DFT results

intermetallic ZrHfCu in P4/nmm, no. 129 was studied in r²SCAN, where its density equals 9.777 g/cc, its average distance from each atom to its closest neighbor equals 2.826 Å, its unit-cell parameter a equals 3.181 Å, its lattice parameter c equals 11.19 Å and its average distance from the Hf site to its 8 nearest neighbors equals 2.927 Å.
Within r²SCAN, Ta3V2Al6 in Cmmm is found to have a density of 7.801 g/cc, an average distance from each atom to its closest neighbor of 2.617 Å, a unit-cell parameter a of 4.337 Å, a lattice constant b of 28.37 Å, a lattice parameter c of 2.791 Å and an average distance from the V site to its 13 nearest neighbors of 2.854 Å.
the titanium vanadium hafnium sulfide TiVHf2S8 in P-3m1, no. 164 was studied in r²SCAN+D3(BJ), where its density equals 4.851 g/cc, its average distance from each atom to its closest neighbor equals 2.469 Å, its unit-cell parameter a equals 3.499 Å, its lattice parameter c equals 22.99 Å and its average distance from the Hf site to its 6 nearest neighbors equals 2.512 Å.
Within HSE06, K5HCl4 in R-3m, no. 166 is found to have a density of 1.849 g/cc, an average distance from each atom to its closest neighbor of 3.105 Å, a unit-cell parameter a of 4.410 Å, a lattice parameter c of 54.10 Å and an average distance from the Cl site to its 6 nearest neighbors of 3.154 Å.
Within PBEsol, intermetallic Ni3Fe2Co3 in Pm, no. 6 (remark: doubtful: the run may have ended in a false, metastable or unconverged electronic or spin state) is found to have a density of 9.344 g/cc, an average distance from each atom to its closest neighbor of 2.427 Å, a unit-cell parameter a of 4.908 Å, a lattice constant b of 3.964 Å, a lattice parameter c of 8.488 Å and an average distance from the Ni site to its 12 nearest neighbors of 2.451 Å.
Ti2TaRh in Ama2 was studied in r²SCAN, where its density equals 9.807 g/cc, its average distance from each atom to its closest neighbor equals 2.592 Å, its unit-cell parameter a equals 5.042 Å, its lattice constant b equals 7.150 Å, its lattice parameter c equals 7.132 Å and its average distance from the Rh site to its 12 nearest neighbors equals 2.821 Å.
Within r²SCAN, the strontium phosphide SrP in P63/mmc, no. 194 (wurtzite input cell) is found to have a density of 2.673 g/cc, an average distance from each atom to its closest neighbor of 3.039 Å, a unit-cell parameter a of 5.291 Å, a lattice parameter c of 6.078 Å and a minimum nearest-neighbour distance for Sr of 3.039 Å.
Within HSE06+D3, Al2H2FBr3 in P3m1, no. 156 is found to have a density of 4.152 g/cc, an average distance from each atom to its closest neighbor of 2.225 Å, a unit-cell parameter a of 3.310 Å, a lattice parameter c of 13.27 Å and an average distance from the Al site to its 3 nearest neighbors of 1.911 Å.
Sb2NaTe4 in P3m1 was studied in r²SCAN+rVV10, where its density equals 5.565 g/cc, its average distance from each atom to its closest neighbor equals 3.032 Å, its unit-cell parameter a equals 4.077 Å, its lattice parameter c equals 16.10 Å and its average distance from the Na site to its 4 nearest neighbors equals 3.064 Å.
the molybdenum cobalt silicide MoCo3Si2 in P4/mmm, no. 123 was studied in r²SCAN, where its density equals 8.133 g/cc, its average distance from each atom to its closest neighbor equals 2.379 Å, its unit-cell parameter a equals 2.720 Å, its lattice parameter c equals 9.074 Å and its average first-shell bond length around the Co site equals 2.531 Å.
Within r²SCAN+D3(BJ), C6H10Cl4N4Sn in P-1 is found to have a density of 1.968 g/cc, an average distance from each atom to its closest neighbor of 1.288 Å, a unit-cell parameter a of 7.079 Å, a lattice constant b of 7.256 Å, a lattice parameter c of 7.428 Å and an average distance from the Sn site to its 4 nearest neighbors of 2.718 Å.
Within PBEsol, NpB2Ge in R-3m, no. 166 is found to have a density of 8.989 g/cc, an average distance from each atom to its closest neighbor of 2.027 Å, a unit-cell parameter a of 7.427 Å, a lattice parameter c of 11.53 Å and an average distance from the Ge site to its 2 nearest neighbors of 2.009 Å.
Experimentally, TiS2 (P-3m1) has a density of 3.22 g/cm³ (hexagonal) and a = 3.4, c = 5.7 Å (1T). Within r²SCAN+D3(BJ), 1T-TiS2 in P-3m1 is found to have a density of 3.261 g/cc, an average distance from each atom to its closest neighbor of 2.416 Å, a unit-cell parameter a of 3.403 Å, a lattice parameter c of 5.685 Å and a minimum nearest-neighbour distance for Ti of 2.416 Å.
In the lab, LuB12 (Fm-3m) shows a density of 4.867 g/cm³ (UB12 type) and a = 7.463 Å (UB12 type). Within PBEsol, lutetium dodecaboride (LuB12) in Fm-3m, no. 225 is found to have a density of 4.965 g/cc, an average distance from each atom to its closest neighbor of 1.779 Å, a unit-cell parameter a of 7.415 Å and an average distance from the Lu site to its 24 nearest neighbors of 2.755 Å.
Within r²SCAN, the cesium tantalum niobium selenide Cs6TaNbSe8 in P-43m, no. 215 is found to have a density of 4.257 g/cc, an average distance from each atom to its closest neighbor of 2.844 Å, a unit-cell parameter a of 8.726 Å and an average first-shell bond length around the Se site of 2.411 Å.
Within PBEsol, Ge3SnSSe3 in Cm, no. 8 is found to have a density of 5.615 g/cc, an average distance from each atom to its closest neighbor of 2.654 Å, a unit-cell parameter a of 13.41 Å, a lattice constant b of 3.951 Å, a lattice parameter c of 6.860 Å and an angle between the a and c axes of the conventional cell of 99.78 °.
Within HSE06, PbTaNO2 in Imma is found to have a density of 10.84 g/cc, an average distance from each atom to its closest neighbor of 2.182 Å, a unit-cell parameter a of 5.767 Å, a lattice constant b of 7.981 Å, a lattice parameter c of 5.781 Å and an average distance from the Pb site to its 12 nearest neighbors of 2.865 Å.
Within r²SCAN, Sr2SnGeO6 in C2/m, no. 12 is found to have a density of 6.314 g/cc, an average distance from each atom to its closest neighbor of 2.047 Å, a unit-cell parameter a of 9.617 Å, a lattice constant b of 5.554 Å, a lattice parameter c of 5.592 Å and an angle between the a and c axes of the conventional cell of 125.5 °.
Within PBEsol, intermetallic Fe2Ru9Cu in P4/mmm, no. 123 is found to have a density of 11.78 g/cc, an average distance from each atom to its closest neighbor of 2.585 Å, a unit-cell parameter a of 3.705 Å, a lattice parameter c of 11.14 Å and an average distance from the Ru site to its 12 nearest neighbors of 2.622 Å.
Within r²SCAN, the magnesium tantalum oxide Mg5TaO6 in C2/m, no. 12 (remark: doubtful: a missing or small moment may come from starting with too little spin, or none) is found to have a density of 5.596 g/cc, an average distance from each atom to its closest neighbor of 2.063 Å, a unit-cell parameter a of 5.146 Å, a lattice constant b of 9.480 Å, a lattice parameter c of 5.157 Å and an angle between the a and c axes of the conventional cell of 110.0 °.
FeAu2Ga in Fm-3m was studied in PBEsol (remark: not the ground state), where its density equals 14.08 g/cc, its average distance from each atom to its closest neighbor equals 2.710 Å, its unit-cell parameter a equals 6.258 Å and its average distance from the Au site to its 12 nearest neighbors equals 2.849 Å.
L12 Fe3Ga (uniaxial strain ε = +1% along [110]) was studied in r²SCAN, where its density equals 8.145 g/cc, its average distance from each atom to its closest neighbor equals 2.568 Å, its minimum distance from Fe to its nearest neighbors equals 2.568 Å, its longest Fe bond length in the first coordination shell equals 2.600 Å and its mean strain normal to the load axis equals -0.390 %.
Within PBEsol, the manganese iron germanide MnFeGe2 in P4/mmm, no. 123 is found to have a density of 8.970 g/cc, an average distance from each atom to its closest neighbor of 2.488 Å, a unit-cell parameter a of 4.073 Å, a lattice parameter c of 2.857 Å and an average distance from the Ge site to its 8 nearest neighbors of 2.488 Å.
Within PBEsol, Gd2AgPtAl8Ge4 in C2/m, no. 12 is found to have a density of 5.980 g/cc, an average distance from each atom to its closest neighbor of 2.589 Å, a unit-cell parameter a of 20.80 Å, a lattice constant b of 4.175 Å, a lattice parameter c of 7.239 Å and an angle between the a and c axes of the conventional cell of 96.76 °.
Within HSE06, Sc2Ti2O7 in Fd-3m is found to have a density of 4.217 g/cc, an average distance from each atom to its closest neighbor of 1.979 Å, a unit-cell parameter a of 9.788 Å and an average distance from the Sc site to its 8 nearest neighbors of 2.297 Å.
Pd2SiGe2 in R3m was studied in r²SCAN, where its density equals 6.203 g/cc, its average distance from each atom to its closest neighbor equals 2.385 Å, its unit-cell parameter a equals 3.942 Å, its lattice parameter c equals 46.10 Å and its average distance from the Pd site to its 4 nearest neighbors equals 2.461 Å.
EuNiPb3 in I4mm was studied in PBEsol, where its density equals 10.72 g/cc, its average distance from each atom to its closest neighbor equals 2.728 Å, its unit-cell parameter a equals 4.872 Å, its lattice parameter c equals 10.86 Å and its average first-shell bond length around the Pb site equals 2.562 Å.
intermetallic Nb4Co3 in P6/mmm, no. 191 was studied in r²SCAN, where its density equals 9.027 g/cc, its average distance from each atom to its closest neighbor equals 2.541 Å, its unit-cell parameter a equals 4.890 Å, its lattice parameter c equals 4.872 Å and its average distance from the Co site to its 12 nearest neighbors equals 2.662 Å.
Within r²SCAN, Ag5FCl4 in I4/mmm is found to have a density of 5.455 g/cc, an average distance from each atom to its closest neighbor of 2.536 Å, a unit-cell parameter a of 8.998 Å, a lattice parameter c of 5.265 Å and an average distance from the Cl site to its 5 nearest neighbors of 2.696 Å.
Experiment gives Ba2UNiO6 (Fm-3m) a = 8.336 Å (experimental value quoted from Galasso). Ba2UNiO6 in Fm-3m was studied in PBEsol, where its density equals 7.892 g/cc, its average distance from each atom to its closest neighbor equals 2.225 Å, its unit-cell parameter a equals 8.251 Å and its average distance from the Ni site to its 4 nearest neighbors equals 2.049 Å.
Within PBEsol, ordered Zr0.25Hf0.75N in Cmmm, no. 65 is found to have a density of 12.38 g/cc, an average distance from each atom to its closest neighbor of 2.238 Å, a unit-cell parameter a of 6.374 Å, a lattice constant b of 9.016 Å, a lattice parameter c of 3.186 Å and an average distance from the Hf site to its 6 nearest neighbors of 2.244 Å.
Within r²SCAN, ordered Cd0.25Hg0.75S in R3m, no. 160 is found to have a density of 6.724 g/cc, an average distance from each atom to its closest neighbor of 2.563 Å, a unit-cell parameter a of 4.192 Å, a lattice parameter c of 41.00 Å and an average distance from the S site to its 4 nearest neighbors of 2.566 Å.